{"compound": "orthorhombic Cs2PtI3F3", "space_group": "Fmm2, orthorhombic", "method": "DFT (r2SCAN)", "computed energy gap [eV]": 0.7}
{"compound": "hexagonal LaYH6O6", "space_group": "P-6, hexagonal", "system": "(0001) plane strained biaxially by +2.4%, remaining dimensions unchanged", "method": "HSE06@PBE", "computed energy gap [eV]": 5.4}
{"compound": "hexagonal AlNO4", "space_group": "P6_3mc, hexagonal", "method": "DFT (PBEsol)", "remark": "doubtful", "reciprocal of the direction-averaged inverse hole effective mass [m_e]": 1.683}
{"compound": "tetragonal Sm2Ni2Cd", "space_group": "P4/mbm, tetragonal", "method": "DFT (PBE)", "ΔHf [eV/atom]": -0.4}
{"compound": "Al8Te4Se3S", "space_group": "P3m1", "system": "-2.4% biaxial strain in the (0001) plane", "method": "DFT (r2SCAN)", "computed direct band gap [eV]": 1.881}
{"compound": "MnCo3", "space_group": "Pm-3m", "method": "DFT-LDA", "remark": "doubtful", "mean density of states in a window of roughly ±0.2 eV centred on EF [states/eV per atom]": 1.287, "mean magnitude of the group velocity on the Fermi surface [10⁵ m/s]": 2.313, "spin polarization near EF [%]": 73.23, "maximum spin magnetic moment on a single atom [μ_B]": 2.700, "experiment": "Co0.75Mn0.25 (alloy, Fm-3m): ordered moment 0.6 μB (for Co, average moment)"}
{"compound": "tetragonal Ta2Nb2CN3", "space_group": "I4/mmm, tetragonal", "system": "under 2.5 GPa pressure", "method": "DFT (r2SCAN)", "mean atomic volume [Å³ per atom]": 11}
{"compound": "NbWS2Se2", "system": "ultrathin sheet, +1.5% in-plane biaxial strain", "method": "DFT (PBEsol)", "remark": "doubtful", "E_vac − EF [eV]": 5.4}
{"compound": "monoclinic Sn7ZnO8", "space_group": "Cm, monoclinic", "system": "under uniaxial strain of +2% in the [100] direction", "method": "DFT-LDA", "average electron effective mass [m_e]": 0.46}
{"compound": "monoclinic HfPtS4", "space_group": "P2/m, monoclinic", "system": "(001) plane strained biaxially by +1.6%, remaining dimensions unchanged", "method": "LDA (VWN)", "remark": "doubtful: the k-points may have missed a band edge, or a crossing of bands", "average electron effective mass [m_e]": 0.44}
{"compound": "orthorhombic ordered Mg0.5Zn0.5F2", "space_group": "Cmmm, orthorhombic", "system": "+4.5% shear deformation between [010] and [001]", "method": "DFT (r2SCAN)", "computed energy gap [eV]": 5.5}
{"compound": "trigonal InAl2N2As", "space_group": "P3m1, trigonal", "method": "DFT (PBEsol)", "ΔHf [eV/atom]": -0.3}
{"compound": "Hf3TiO8", "space_group": "P-4m2", "method": "revPBE", "remark": "doubtful: it includes the strain energy of another functional's geometry", "ΔHf [eV/atom]": -3.2}
{"compound": "trigonal ordered Mg0.25Zn0.75O", "space_group": "P3m1, trigonal", "system": "(11-20) plane strained biaxially by +2.4%, remaining dimensions unchanged", "method": "rigid-ion Morse (force field)", "E_strain [meV per atom]": 11.91, "⟨σ∥⟩ (tension positive) [GPa]": 6.443}
{"compound": "K2NiF4-type La2NiO4", "method": "DFT (PBE)", "magnetic moment per atom [μB per atom]": 0.1}
{"compound": "Ge3Si3N8", "space_group": "P-6", "system": "-3% biaxial strain in the (0001) plane", "method": "LAK", "reciprocal of the direction-averaged inverse hole effective mass [m_e]": 1.320}
{"compound": "rock-salt AgCl", "space_group": "Fm-3m, cubic", "system": "(001)-plane biaxial strain: +1%", "method": "DFT-LDA", "E_strain [meV per atom]": 0.925, "⟨σ∥⟩ (tension positive) [GPa]": 0.824}
{"compound": "3R-ScCuO2", "system": "under uniaxial strain of +2.4% in the [0001] direction", "method": "DFT (PBEsol)", "mean transverse normal strain [%]": -0.847}
{"compound": "Ni2CuAl2", "space_group": "P3m1", "method": "EAM (force field)", "shear modulus (VRH average) [GPa]": 16.96, "Young's modulus E in the Hill approximation [GPa]": 48.17, "elastic stiffness coefficient c11 [GPa]": 123.7, "elastic stiffness coefficient c12 [GPa]": 104.8, "elastic stiffness coefficient c13 [GPa]": 69.86, "elastic stiffness coefficient c33 [GPa]": 166.2}
{"compound": "trigonal Ru4Ir3", "space_group": "P3m1, trigonal", "system": "under uniaxial strain of +0.75% in the [11-20] direction", "method": "DFT (PBEsol)", "mean transverse normal strain [%]": -0.180}
{"compound": "cubic K3CoF6", "space_group": "Fm-3m, cubic", "method": "rSCAN", "magnetic moment per atom [μB per atom]": 0.4}
{"compound": "AlSb", "system": "under uniaxial strain of -1% in the [111] direction", "method": "DFT (PBE)", "a-axis length [angstrom]": 6.220, "density [g/cm^3]": 4.106, "average nearest-neighbour interatomic distance [angstrom]": 2.685, "min. Sb–1NN distance [angstrom]": 2.685, "largest Sb–ligand distance in the first coordination shell [angstrom]": 2.696, "mean transverse normal strain [%]": 0.209, "experiment": "unstrained AlSb (cubic, F-43m): a = 6.14 Å; unstrained AlSb (sphalerite, F-43m): density 4.218 g/cm³"}
{"compound": "rhombohedral AgLiTaNbO6", "space_group": "R3, rhombohedral", "system": "uniaxial strain ∥ [0001]: +2%, transverse dimensions constant", "method": "PBE0@PBE", "computed energy gap [eV]": 5.0}
{"compound": "rock-salt LiCl", "method": "DFT (PBE)", "mean atomic volume [Å³ per atom]": 17, "experiment": "volume 17.00 Å³/atom (diffraction)"}